crystal  space group  case  observed  method  remark  result
Li2CuSb  No. 216  uniaxial strain ε = -1% along [111]  -  PET-OMat-S (machine-learned potential)  -  E(ε) − E(0) 0.593 meV atom⁻¹; σ (uniaxial, tension positive) -1.226 GPa
zinc-blende boron nitride  -  uniaxial strain ε = +3.6% along [001]  BN (cubic, F-43m): hole mobility 500 cm²/(V s) (300 K, p-type, acceptor concentration 5e18 cm-3); unstrained BN (F-43m): electron mobility 825 cm²/(V s) (295 K, Hall mobility, Hall effect)  PBEsol on HSE06 bands + spin-orbit coupling  -  directionally averaged electron mobility at 300 K 981.7 cm²/(V s); μe along the stress axis at 300 K 1250 cm²/(V s); μn (⊥ stress, avg., 300 K) 847.8 cm²/(V s); μh (300 K, directional average) 427.5 cm²/(V s); hole mobility parallel to the applied stress at 300 K 470.9 cm²/(V s); average μh normal to the stress axis at 300 K 405.8 cm²/(V s)
diamond-cubic germanium  No. 227  +1.5% equibiaxial strain in (001), other strain components zero  -  PW91  doubtful  near-Fermi-level density of states (DOS, window half-width ≈ 0.2 eV) 0.039 states/eV per atom
MgSc  No. 166  -  -  rev-vdW-DF2  -  near-Fermi-level density of states (DOS, window half-width ≈ 0.4 eV) 1.096 states/eV per atom
half-Heusler HfPtGe  -  +2% equibiaxial strain in (110), other strain components zero  -  r²SCAN  -  computed lowest direct band-gap energy E_dir 1.183 eV
δ′-niobium nitride  -  -  NbN (hexagonal epsilon, P63/mmc): bulk modulus 373 GPa (ceramic, 300 K, ultrasonic measurements)  PET-OMAD-S (machine-learned potential)  -  compression modulus 294 GPa
wurtzite SiGe  P63mc  -  Si0.5Ge0.5 (alloy, amorphous): optical gap 1.43 eV (film, hydrogenated a-Si,Ge:H, about 50 at.% Ge, magnetron sputtered, Tauc plot)  HSE06@PBE  -  computed band gap 0.97 eV
CsO3Cl  R3m  -  -  GGA-PBEsol  -  min. optical phonon freq. at Γ (imag. as negative) 69.00 cm-1